- Ba4Zn6TlSiSn8 in I-42m, No. 121: DFT-r2SCAN atomic volume 26.6 Å3/atom
- C2H6Cd in P21/c: HSE06+D3(BJ) atomic volume 10.4 Å3/atom [measured: volume = 11.16 Å³/atom (150 K, diffraction)]
- Cu3Co4Ni5 in Pmm2, at 10 GPa: DFT-r2SCAN atomic volume 10.4 Å3/atom
- ScInGa2N4 in P4/mmm, No. 123: PET-MAD-S 1.6 (machine-learned potential) atomic volume 10.8 Å3/atom
- TiCo2IrSi5 in P3m1, No. 156, -1% biaxial strain in the (0001) plane: MS-PBEl atomic volume 13.9 Å3/atom
- As4SSe5 in C2/m, No. 12: DFT-r2SCAN atomic volume 24.3 Å3/atom
- Hf2CSe MAX phase: PET-MAD-S 1.6 (machine-learned potential) atomic volume 15.8 Å3/atom
- NbWS4 in R3m: r²SCAN+D3(BJ) atomic volume 18.5 Å3/atom
- TiW3S4Se4 in P3m1, No. 156: r²SCAN+D3(BJ) atomic volume 19.5 Å3/atom
- Zr4C3O in R-3m, No. 166: BEEF-vdW atomic volume 13.0 Å3/atom
- MgMn5Te6 in P3m1: DFT-PBEsol atomic volume 31.1 Å3/atom
- HfPb in Cmcm: DFT (LDA) atomic volume 22.4 Å3/atom
- SO2 (sulfurous anhydride) in P4_2/mnm, No. 136: rev-vdW-DF2 atomic volume 10.4 Å3/atom [measured: SO2 (Aea2): volume = 18.45 Å³/atom (143 K, diffraction)]
- C4H9N7 in P21/m: rVV10 atomic volume 8.9 Å3/atom [measured: volume = 9.42 Å³/atom (273 K, diffraction)]
- Ba2Ir3Pt in R-3m, No. 166: PET-OMat-S (machine-learned potential) atomic volume 21.1 Å3/atom
- Ga7P2AsSb4 in R3m, No. 160: PET-OMAD-S (machine-learned potential) atomic volume 25.1 Å3/atom
- Be3Zn2CdSe3Te3 in Cm, No. 8: DFT-PBEsol atomic volume 23.2 Å3/atom
- Sn3Ge2Si in P3m1, No. 156, +1.5% biaxial strain in the (0001) plane: DFT-PBEsol atomic volume 28.7 Å3/atom
- InSn in P-6m2, No. 187: DFT-PBEsol atomic volume 26.1 Å3/atom
- Pd2ZrPb3 in Fmm2, No. 42: DFT-HSE06 atomic volume 22.2 Å3/atom
- NiCu5 in Cmmm, No. 65, at 5 GPa: PET-OMAD-S (machine-learned potential) atomic volume 10.8 Å3/atom
- CaZnBiSb in I4/mmm, No. 139: DFT-HSE06 atomic volume 27.0 Å3/atom
- In6AsP5 in P31m, No. 157: DFT-r2SCAN atomic volume 26.2 Å3/atom
- ZnCrO2 in Cmmm, No. 65: DFT-PBEsol atomic volume 10.4 Å3/atom
- Nb7W in I4/mmm: HSEsol atomic volume 17.1 Å3/atom
- CoAg4Cu3 in P3m1, No. 156, -0.75% biaxial strain in the (10-10) plane: EAM (force field) atomic volume 14.6 Å3/atom
- Ti2SiWC4 in P3m1, No. 156: DFT-PBEsol atomic volume 12.2 Å3/atom
- Sn7Se6Te in C2/m, No. 12: DFT-r2SCAN atomic volume 28.0 Å3/atom
- CaAu4Ag2 in I4/mmm, No. 139: DFT-PBEsol atomic volume 18.9 Å3/atom
- Ti2SnPtS8 in P2/m, No. 10: rev-vdW-DF2 atomic volume 20.1 Å3/atom
- CaCoNiSi2 in I-4m2, No. 119: optPBE-vdW atomic volume 15.4 Å3/atom
- K4Cu2AsSb in Amm2, No. 38, -1% uniaxial strain along [100]: PET-OMAD-S (machine-learned potential) atomic volume 29.2 Å3/atom